Calculated properties

According to hybrid DFT (HSE06), InTaO4 [Cmmm] has a volume per atom of 12.3 Å³/atom. Measurements on InTaO4 (P2/c) find a volume of 11.98 Å³/atom (diffraction).
According to MACE-MPA-0 (machine-learned potential), tetragonal Fe2AlSi [#123] has a volume per atom of 10.9 Å³/atom.
According to DFT (PBEsol), monoclinic Ta5Mo2 [#12] has a volume per atom of 16.9 Å³/atom.
At the DFT (r2SCAN) level, tetragonal TiNi4P2 [#136] shows a volume per atom of 11.5 Å³/atom.
According to PET-MAD-S 1.6 (machine-learned potential), monoclinic Al3BP4 [#8] has a volume per atom of 18.2 Å³/atom.
According to SevenNet-0 (machine-learned potential), orthorhombic Mg3PdAu5Zn3 [#44] (remark: doubtful: it relaxed to a cell whose proportions differ from the given one's by over 8%) has a volume per atom of 16.8 Å³/atom.
At the hybrid DFT (HSE06) level, orthorhombic SrTaNO2 [#46] shows a volume per atom of 13.0 Å³/atom.
At the PET-MAD-S 1.6+D3(BJ) (machine-learned potential) level, chalcopyrite LiAlTe2 shows a volume per atom of 29.3 Å³/atom.
According to DFT (LDA), TiTaNi2Si4 [Pmm2] has a volume per atom of 12.8 Å³/atom.
At the DFT (r2SCAN) level, orthorhombic Mg2LaCd3 [#38] shows a volume per atom of 24.7 Å³/atom.
At the HISS level, AlIn2As3 [Cmc21] shows a volume per atom of 26.0 Å³/atom.
According to vdW-DF-C09, hexagonal Ru3Co [#194] has a volume per atom of 12.6 Å³/atom.
According to DFT (r2SCAN), orthorhombic Mg3Ta2TiOs6 [#65] has a volume per atom of 15.2 Å³/atom.
At the HSE06+D3 level, rhombohedral TiP2S6 [#146] shows a volume per atom of 22.7 Å³/atom. Measurements on TiP2S6 (Fdd2) find a volume of 24.13 Å³/atom (diffraction).
According to MACE-MPA-0 (machine-learned potential), tetragonal Cd4O2TeSe [#82] has a volume per atom of 23.4 Å³/atom.
According to DFT (PBEsol), tetragonal Sc3VRu4 [#123] has a volume per atom of 15.1 Å³/atom.
According to DFT (r2SCAN), trigonal PbHgSe2 [#156] has a volume per atom of 30.2 Å³/atom.
According to hybrid DFT (HSE06), tetragonal GeSi2 [#141] has a volume per atom of 20.9 Å³/atom.
According to DFT (PBEsol), monoclinic Be2CdSe3 [#9] has a volume per atom of 20.1 Å³/atom.
At the DFT (PBEsol) level, triclinic LaY2Ni2Au2 [#2] shows a volume per atom of 21.2 Å³/atom.
According to PET-OMat-S (machine-learned potential), monoclinic K2Rh2SeS3 [#8] has a volume per atom of 21.4 Å³/atom.
At the r²SCAN+rVV10 level, tetragonal LaFeCoB2 [#119] shows a volume per atom of 13.3 Å³/atom.
At the r²SCAN+D3(BJ) level, trigonal Sb4TeSe3Br4 [#156] shows a volume per atom of 30.9 Å³/atom.
According to DFT (r2SCAN), orthorhombic Ti2WCo3Ge3 [#38] (remark: doubtful) has a volume per atom of 13.4 Å³/atom.
At the hybrid DFT (HSE06) level, monoclinic Pb2O3 [#14] shows a volume per atom of 15.6 Å³/atom. As measured, it has a volume of 15.28 Å³/atom (diffraction).
At the hybrid DFT (HSE06) level, monoclinic AlGaS2Te [#8] shows a volume per atom of 25.1 Å³/atom.
At the DFT (r2SCAN) level, trigonal PdNi3GeSi [#156] shows a volume per atom of 12.0 Å³/atom.
At the DFT (r2SCAN) level, tetragonal BaMgIn3 [#119] shows a volume per atom of 29.5 Å³/atom.
According to HSE06+D3(BJ), ZrTiS2Se2 [P2/m] has a volume per atom of 20.8 Å³/atom.
According to DFT (PBEsol), monoclinic SrSeO3 [#11] has a volume per atom of 15.0 Å³/atom. In the lab, SrSeO3 (P21/m) shows a volume of 15.29 Å³/atom (295 K, diffraction).
According to DFT (r2SCAN), tetragonal Mn2NiAl3 [#123] has a volume per atom of 12.9 Å³/atom.
According to MACE-MPA-0 (machine-learned potential), orthorhombic In2SiSTe2 [#42] (remark: doubtful: it relaxed to a cell whose proportions differ from the given one's by over 8%) has a volume per atom of 30.0 Å³/atom.